Within DFT (PBEsol), Fe2Ni3Pd4 (C2/m) is found to have a mean distance from the Ni site to its 12 nearest neighbours of 2.608 Å.

Within rVV10, C₆H₁₀Cl₄N₄Pt (#2) is found to have a volume of 12.4 Å³ per atom. Experiment gives it a volume of 12.15 Å³/atom (293 K, diffraction).

Pt₇Ge₄ (#44) was studied in MACE-MPA-0 (machine-learned potential) (remark: without LO-TO splitting), where its top optical phonon equals 225 cm⁻¹.

ordered Hg₀.₅Zn₀.₅Se₀.₅Te₀.₅ (#1) (P1 order with 58% unlike pairs) was studied in HSE06 hybrid DFT, where its density equals 6.765 g/cm³, its mean distance to the nearest neighbour equals 2.579 Å, its lattice constant a equals 7.505 Å, its lattice constant b equals 7.545 Å and its lattice constant c equals 8.691 Å.

Nb₄CrOsB₄ (#83) was studied in r2SCAN meta-GGA, where its elastic constant C33 equals 411.9 GPa, its elastic constant C44 equals 228.3 GPa, its Poisson's ratio (Hill average) equals 0.237, its longitudinal speed of sound in a polycrystal equals 7.526 km/s, its transverse speed of sound in a polycrystal equals 4.418 km/s and its elastic Debye temperature equals 643.3 K.

BeOsSi (#107) was studied in DFT (PBEsol), where its static permittivity equals 33.2.

Within DD-r²SCANH, C₁₄H₂₄N₂NiO₁₅P₄ (#15) is found to have a net moment of 0.03 μB per atom.

Within HSE06 hybrid DFT, double perovskite Ba₂MgWO₆ is found to have a calculated band gap of 4.28 eV.

MgGa₂SSe₃ (#1) (+2% uniaxial strain along [001], other dimensions held) was studied in HSE06 hybrid DFT, where its mean distance to the nearest neighbour equals 2.379 Å and its longest distance from Ga to its first shell of neighbours equals 2.430 Å.

Pd2Ni3In2 (C2/m) (+4.5% shear strain between [100] and [010]) was studied in CHGNet 0.3.0 (machine-learned potential), where its energy relative to the unstrained cell equals 3.514 meV/atom and its shear stress equals 1.698 GPa.

Mn2Fe3Pt2Co (Pmm2) was studied in PBEsol+DMFT, where its largest lasting moment of a d shell in the paramagnet equals 3.530 μB and its largest instantaneous moment of a d shell equals 3.698 μB.

Within OFR2, ordered CeSeBr₀.₅Cl₀.₅ (#115) (+1% uniaxial strain along [001]) is found to have a spin polarisation near the Fermi level of 99.79 %, a largest spin moment on one atom of 0.936 μB, an energy relative to the unstrained cell of 0.671 meV/atom and a uniaxial stress, positive in tension of 1.133 GPa.

NdVO₃ (#221) was studied in PBEsol+DMFT, where its largest lasting moment of a d shell in the paramagnet equals 1.416 μB, its largest instantaneous moment of a d shell equals 1.990 μB and its mass enhancement of the quasiparticles equals 3.504.

Within r²SCAN-L, TaMoRuNi₅ (#25) is found to have a density of states within about 0.2 eV of the Fermi level of 1.176 states/eV per atom.

Within rev-vdW-DF2, Ti₃HfCN₃ (#123) is found to have a density of states within about 0.2 eV of the Fermi level of 0.386 states/eV per atom.

Within r2SCAN meta-GGA, Sr₂N₂S (#15) is found to have a volume of 20.5 Å³ per atom.

Within SevenNet-l3i5 (machine-learned potential), YInPt₂O₇ (#74) is found to have a bulk modulus of 184 GPa.

Within rev-vdW-DF2, Na2Sc2As2O (I4/mmm) is found to have a density of states within about 0.2 eV of the Fermi level of 0.103 states/eV per atom.

Ti₃Nb₃Ir₂ (#25) was studied in r²SCAN+D3(BJ)-ATM+SOC, where its volume equals 16.2 Å³ per atom.

Mo₄Co₃Pt₃ (#156) (on the lattice of Mo4Co3Ni3) was studied in DFT (PBEsol), where its density of states within about 0.2 eV of the Fermi level equals 1.054 states/eV per atom, its spin polarisation near the Fermi level equals -16.26 % and its largest spin moment on one atom equals 1.626 μB.

LaGaAsBi (#20) (at 1.5 GPa) was studied in PET-OMat-S (machine-learned potential), where its volume equals 26.4 Å³ per atom.

UAuSb₂ (#129) (+3% biaxial strain in the (001) plane) was studied in HSEsol, where its calculated band gap equals 0.00 eV.

Within MACE-MPA-0 (machine-learned potential), Y₅C (#166) (+1.2% uniaxial strain along [1-100]) is found to have an energy relative to the unstrained cell of 1.035 meV/atom and a uniaxial stress, positive in tension of 0.994 GPa.

Within DFT (PBEsol), Be₄MgTe₅ (#119) is found to have a volume of 24.1 Å³ per atom.